Ba2MnTeO6 (Fm-3m): theory against experiment

### Néel temperature
| source | value | notes |
|---|---|---|
| r²SCAN | 40 K | calculated |
| expt. | 20 K | - |

### Curie-Weiss temperature
| source | value | notes |
|---|---|---|
| r²SCAN | -235 K | calculated |
| expt. | -168 K | from the magnetic susceptibility, on a powder |

### Volume
| source | value | notes |
|---|---|---|
| GGA-PBE | 14.09 Å³/atom | calculated |
| r2SCAN+U | 13.95 Å³/atom | calculated |
| MS2 | 13.8 Å³/atom | calculated |
| PET-OMat-S (machine-learned potential) | 14.49 Å³/atom | calculated |
| r²SCAN | 13.87 Å³/atom | calculated |
| r2SCAN+U+rVV10 | 13.78 Å³/atom | calculated |
| HSE | 13.86 Å³/atom | calculated |
| GGA-PBEsol | 13.62 Å³/atom | calculated |
| expt. | 13.84 Å³/atom | 100 K, diffraction |
| expt. | 13.91 Å³/atom | diffraction |
| expt. | 13.82 Å³/atom | 2 K, diffraction |

### Lattice constant a
| source | value | notes |
|---|---|---|
| r²SCAN | 8.219 Å | calculated |
| expt. | 8.19 Å | cubic ordered perovskite |
| expt. | 8.226 Å | diffraction |
| expt. | 8.207 Å | 2.1 K, neutron powder diffraction |